{"formula": "Co4DyB", "sg": "P6/mmm, No. 191", "xc": "r2SCAN", "elastic constant (C11) [GPa]": 262, "elastic constant (C12) [GPa]": 118, "elastic constant (C13) [GPa]": 111, "elastic constant (C33) [GPa]": 322, "elastic constant (C44) [GPa]": 76.1}
{"formula": "Ba3P2 (barium phosphide)", "sg": "Ia-3, No. 206", "xc": "r2SCAN+rVV10 shifted to the HSE06 gap", "direct absorption at 589 nm [per μm]": 0.22, "efficiency of an ideal solar cell 0.5 μm thick by direct absorption [%]": 13.9}
{"formula": "alpha-AgVO3", "sg": "C2/c", "xc": "r2SCAN", "volume [Å³ per atom]": 14.4, "observed": "volume 14.08 Å³/atom (diffraction)"}
{"formula": "AlAg2Pd3", "sg": "Cmmm, No. 65", "xc": "r2SCAN", "states at the Fermi level per eV per atom of its element (Pd 4d)": 0.15, "states at the Fermi level per eV per atom of its element (Ag 4d)": 0.051, "states at the Fermi level per eV per atom of its element (Al 3p)": 0.33}
{"formula": "CaScZn4", "sg": "Pmmm", "xc": "r2SCAN", "shear modulus [GPa]": 40.4, "Young's modulus [GPa]": 100, "Poisson ratio": 0.24, "density [g/cm³]": 5.11, "hydrostatic bulk modulus [GPa]": 60.5, "universal anisotropy index": 0.55}
{"formula": "ZrAgBa2Se5", "sg": "Cmc21, No. 36", "xc": "r2SCAN+rVV10", "calculated band gap [eV]": 0.00}
{"formula": "Ir2Hf2Ca", "sg": "I4/mmm, No. 139", "xc": "r2SCAN", "shear modulus [GPa]": 34.1, "Young's modulus [GPa]": 94.1, "Poisson ratio": 0.38, "density [g/cm³]": 11.8, "hydrostatic bulk modulus [GPa]": 130, "universal anisotropy index": 0.79}
{"formula": "MnNa2KCl6", "sg": "P1, No. 1", "xc": "HSE06", "calculated band gap [eV]": 1.80}
{"formula": "Ga2Ni4La2Ca", "sg": "C2/m, No. 12", "xc": "r2SCAN", "shear modulus [GPa]": 24.2, "Young's modulus [GPa]": 66.2, "Poisson ratio": 0.36, "density [g/cm³]": 6.63, "hydrostatic bulk modulus [GPa]": 80.4, "universal anisotropy index": 1.8}
{"formula": "V(OH)Cl", "sg": "R3m", "xc": "r2SCAN+U+rVV10", "nearest neighbours (O–H) [Å]": 0.97, "nearest neighbours (V–O) [Å]": 2.16, "nearest neighbours (V–Cl) [Å]": 2.50}
{"formula": "Au3Y4Si", "sg": "Pmm2, No. 25", "xc": "r2SCAN", "interband ε2 (3 eV)": 6.4, "interband ε2 (5 eV)": 8.1}
{"formula": "GaNi2Mg3", "sg": "Fd-3m, No. 227", "xc": "r2SCAN", "elastic constant (C11) [GPa]": 180, "elastic constant (C12) [GPa]": 40.6, "elastic constant (C44) [GPa]": 48.2}